First-principles data

Calculations on Ca2Rh2Ge in Fdd2 with DFT (r2SCAN) yield a calculated band gap of 0.00 eV.

Calculations on Tl2IrS2Cl in P21/m, #11 with DFT (r2SCAN) yield a calculated band gap of 0.58 eV.

With GW (G₀W₀@HSE06), we obtain for CsCdAs in P63/mmc, #194 (start: HSE06) a calculated band gap of 0.68 eV.

Calculations on Li6Cu2ZnO6 in C2/m, #12 with DFT (r2SCAN) yield a calculated band gap of 1.30 eV.

With hybrid DFT (HSE06), we obtain for LiAc2TaO6 in P21/c, #14 a calculated band gap of 5.71 eV.

With hybrid DFT (HSE06), we obtain for BaAl2Se2S2 in Fddd, #70 a calculated band gap of 4.16 eV.

Calculations on Rb4TeO5 in I4, #79 with r2SCANh yield a calculated band gap of 3.18 eV.

With r2SCAN+rVV10, we obtain for LiGaP2S6 in P-31c, #163 a calculated band gap of 2.07 eV.

With r2SCAN+U, we obtain for Mn2SiO4 in Fd-3m, #227 a calculated band gap of 2.56 eV.

Calculations on RbLaS2 in R-3m (start: r²SCAN) with GW (G₀W₀@r2SCAN) yield a calculated band gap of 4.10 eV. When RbLaS2 (R-3m) is measured, the optical gap is 3.84 eV (at room temperature, from photoluminescence excitation spectra, on an Eu-doped single crystal).

With hybrid DFT (HSE06), we obtain for HfSnCl6 in R-3, #148 a calculated band gap of 3.55 eV.

With hybrid DFT (HSE06), we obtain for LiCaBi in P-62m, #189 a calculated band gap of 1.18 eV.

With optB86b-vdW, we obtain for POI3 in C2, #5 a calculated band gap of 1.15 eV.

Calculations on Hf5Sn3C in P63/mcm, #193 with DFT (r2SCAN) yield a calculated band gap of 0.00 eV.

Calculations on NaLaLu2O5 in Cm, #8 with DD-r2SCANH with spin-orbit coupling yield a calculated band gap of 6.58 eV.

Calculations on Sr2ZnWO6 in C2/m, #12 with DD-r2SCANH with spin-orbit coupling yield a calculated band gap of 5.30 eV.

Calculations on KReO4 in I41/amd, #141 with r2SCAN+rVV10 yield a calculated band gap of 4.69 eV.

With r2SCAN+rVV10, we obtain for Tl2ZnSe2 in C2/m, #12 (no spin) a calculated band gap of 1.01 eV.

Calculations on BiCuSeBr2 in Cmcm, #63 (no spin) with HSE06+D3 yield a calculated band gap of 1.28 eV.

Calculations on RbCaAs in P4/nmm with r2SCANh yield a calculated band gap of 2.28 eV.

Calculations on BeZnB4C4 in Pm, #6 with hybrid DFT (HSE06) yield a calculated band gap of 1.06 eV.

With hybrid DFT (HSE06), we obtain for α-MnF4 a calculated band gap of 4.27 eV.

Calculations on MoBO3 in R-3c with DFT (r2SCAN) yield a calculated band gap of 1.81 eV.

Calculations on Rb2Ba2BiI3 in R-3m with an optimally tuned hybrid with spin-orbit coupling yield a calculated band gap of 1.92 eV.

Calculations on vacancy-ordered double perovskite Cs2HfI6 with vdW-DF-cx yield a calculated band gap of 2.02 eV.

With DFT (r2SCAN), we obtain for DyRhPt6 in Fm-3m, #225 (remark: 4f levels left out) a calculated band gap of 0.00 eV.

Calculations on NaSi2BO6 in C2, #5 with DD-r2SCANH yield a calculated band gap of 10.07 eV.

With hybrid DFT (HSE06), we obtain for 3R-ZrCl2 in R3m, #160 a calculated band gap of 1.40 eV.

With DFT (r2SCAN), we obtain for NiBe3 in P63/mmc, #194 a calculated band gap of 0.00 eV.

With DFT (r2SCAN), we obtain for NaTaS3 in C2/m a calculated band gap of 1.00 eV.

With hybrid DFT (HSE06), we obtain for AgAlTe2 in I-42d, #122 a calculated band gap of 2.07 eV. When it is measured, the band gap is 2.27 eV (300 K, room-temperature measurement quoted from Tell et al.).

With DFT (r2SCAN), we obtain for Na3FeO4 in P2/c a calculated band gap of 1.63 eV.